According to GLLB-SC, NaBiS2 in R-3m (-1.5% biaxial strain in the (0001) plane) has a computed band-gap energy of 2.92 eV. Measurements on NaBiS2 (alloy, Fm-3m) find a band gap of 1.4 eV (nanostructure, optical absorption).
At the DFT (PBE) level, AlCrB$_3$ in Cm shows a volume per atom of 9.2 A^3/atom.
According to HSE06@PBE, rock-salt NaCl in Fm$\bar{3}$m (ε_[111] = -3%, uniaxial) has a computed band-gap energy of 6.43 eV. As measured, unstrained NaCl (Fm-3m) has a band gap of 8.81 eV.
At the PBE+D3(BJ) level, ordered W$_{0.5}$Mo$_{0.5}$Se$_2$ in P$\bar{3}$m1 shows a theoretical density of 8.329 g/cm³, a mean NN distance of 2.530 angstrom, a unit-cell edge length a of 3.278 angstrom, a c lattice constant of 25.52 angstrom and an average distance from the Se site to its 3 nearest neighbors of 2.530 angstrom.
According to revTPSS, Hf2ZrVO8 in Pmm2 (on the lattice of Hf2ZrNbO8) has a magnetization M of 0.08 μB per atom.
According to PBE+U, FeCsBO$_3$ in P2$_1$2$_1$2$_1$ has a unit-cell edge length a of 7.286 angstrom, a b-axis lattice constant of 7.294 angstrom and a c lattice constant of 7.319 angstrom.
At the DFT (PBEsol) level, ordered ZnS$_{0.875}$Se$_{0.125}$ in P3m1 (at 15 GPa) shows a harmonic average of the effective mass of holes over crystal directions of 0.422 m_0.
At the DFT (r2SCAN) level, PtPdNi2Ge4 in Pm (+1% biaxial strain in the (001) plane) shows a volume per atom of 15.0 A^3/atom.
According to DFT (PBEsol), ordered CdSe$_{0.5}$Te$_{0.5}$ in R3m (biaxially strained by -3.6% in the (0001) plane) (remark: doubtful) has an E$_{strained}$ − E$_{unstrained}$ of 20.91 meV atom⁻¹.
At the DFT (PBEsol) level, ordered Hf$_{0.25}$Zr$_{0.75}$S$_2$ in I$\bar{4}$2m shows an electron band mass of 0.21 m_0.
At the DFT (PBEsol) level, a sheet of C (+2% uniaxial strain in its plane, at right angles to a shortest lattice vector) shows a lowest ω$_{opt}$(Γ) (< 0 if imaginary) of 875.5 1/cm.
At the rev-vdW-DF2 level, MnGeO$_2$ in C2/m shows a volume per atom of 12.2 A^3/atom.
At the PW91 level, TiHfY2O7 in Cm, monoclinic (remark: doubtful) shows an electron band mass of 4.19 m_0.
At the PET-OMat-S (machine-learned potential) level, rutile VO$_2$ in P4$_2$/mnm (ε_[100] = +3%, uniaxial) shows a volume per atom of 10.4 A^3/atom. Experiment gives unstrained VO2 (P42/mnm) a volume of 9.77 Å³/atom (diffraction).
At the CHGNet 0.3.0 (machine-learned potential) level, MgCd3Zn4O8 in P3m1 (+1.5% biaxial strain in the (0001) plane) shows an E$_{strained}$ − E$_{unstrained}$ of 2.496 meV atom⁻¹ and a half-trace of the in-plane stress tensor (compression negative) of 1.762 GPa.
At the CHGNet 0.3.0 (machine-learned potential) level, L12 Pt3In in Pm-3m shows a volume per atom of 16.6 A^3/atom. When it is measured, the volume is 15.86 Å³/atom (diffraction).
According to DFT (PBE), antifluorite Li2S in Fm-3m (+3.6% biaxial strain in the (110) plane) has an E$_{strained}$ − E$_{unstrained}$ of 10.44 meV atom⁻¹ and a half-trace of the in-plane stress tensor (compression negative) of 2.992 GPa.
According to DFT (r2SCAN), MnFe2CoNi8 in Pmm2 (+2.4% uniaxial strain along [010]) has a magnetization M of 1.40 μB per atom.
At the DFT (r2SCAN) level, ordered AcZn$_{0.5}$Hg$_{0.5}$ in Fm$\bar{3}$m shows a formation energy from the elements of -0.40 eV/atom.
According to DFT (PBE), TiCuLi$_2$NaSe$_4$ in P$\bar{4}$2m (under biaxial strain of -3% in the (001) plane, other dimensions fixed) has a computed band-gap energy of 1.60 eV.
At the DFT (PBE) level, InAl$_2$N$_3$ in P$\bar{3}$m1 (under biaxial strain of +2% in the (0001) plane, other dimensions fixed) (remark: doubtful) shows a harmonic average of the effective mass of holes over crystal directions of 0.813 m_0.
At the DFT (PBE) level, Tl$_3$SbTe$_3$ in R3m (shear strain of +1.5% between the [1$\bar{1}$00] and [0001] directions) shows a computed direct gap E$_g$,dir of 0.663 eV.
According to TASK, AlGaO$_3$ in R3m (under biaxial strain of +1.6% in the (11$\bar{2}$0) plane, other dimensions fixed) has a harmonic average of the effective mass of holes over crystal directions of 0.917 m_0.
At the DFT (PBE) level, an ultrathin sheet of GaSe shows an electron band mass of 0.16 m_0.
At the DFT (PBE) level, Sr2ZrTiO6 in Amm2 shows a computed direct gap E$_g$,dir of 3.233 eV.
According to SevenNet-l3i5 (machine-learned potential), Mo$_2$TiC$_3$ in P$\bar{6}$m2 (remark: without LO-TO splitting) has a highest phonon wavenumber at q = 0 (without LO–TO splitting) of 728 1/cm.
According to DFT (PBEsol), Ta$_5$Ti$_3$C$_4$ in P3m1 (ε_[0001] = -0.5%, uniaxial) has an average strain perpendicular to the loading direction of 0.109 %.
At the DFT (PBEsol) level, La$_2$ZnO$_4$ in I4/mmm (shear strain of +3.38% between the [110] and [001] directions) shows a computed direct gap E$_g$,dir of 2.495 eV.
At the rev-vdW-DF2 level, Pb7GeO8 in Cm (+2% biaxial strain in the (001) plane) shows a volume per atom of 18.9 A^3/atom.
According to EAM (force field), Ta$_3$W$_4$ in C2/m has a lowest ω$_{opt}$(Γ) (< 0 if imaginary) of 113.5 1/cm.
According to PET-OMat-S (machine-learned potential), MgCdSe2 in P3m1 (-0.75% biaxial strain in the (11-20) plane) has an E$_{strained}$ − E$_{unstrained}$ of 0.650 meV atom⁻¹ and a half-trace of the in-plane stress tensor (compression negative) of -0.487 GPa.
At the DFT (r2SCAN) level, pyrite-type PtP2 in Pa-3 shows a theoretical density of 9.096 g/cm³, a mean NN distance of 2.257 angstrom, a unit-cell edge length a of 5.726 angstrom and an average distance from the P site to its 4 nearest neighbors of 2.349 angstrom. When it is measured, the density is 9.25 g/cm³ (pyrite) and a = 5.68 Å (C2 (pyrite type)).